Task: estimate the GFN1-xTB (tight binding) result for anatase TiO2 (P = 5 GPa) (remark: doubtful).
Answer: hole effective mass (harmonic mean over directions) 2.646 m₀
Experiment gives TiO2 (anatase, I41/amd) at ambient pressure a hole mass of 0.8 m_e.

Task: estimate the DFT-PBEsol result for Ca2TeSe [P4/mmm].
Answer: bulk modulus B 45 GPa

Task: estimate the DFT-r2SCAN result for rock-salt TiN [Fm-3m] (at 4.5 GPa).
Answer: resistivity ρ at 300 K 15.6 micro-ohm cm
Experimentally, TiN (rock-salt, Fm-3m) at ambient pressure has a resistivity of 25 μΩ cm.

Task: estimate the DFT-PBEsol result for A15 Mo3Si [Pm-3n] (on the lattice of Mo3Ge).
Answer: theoretical electronic band gap 0.00 eV
When unstrained Mo3Si (Pm-3n) is measured, the band gap is 0 eV (a metal, no gap).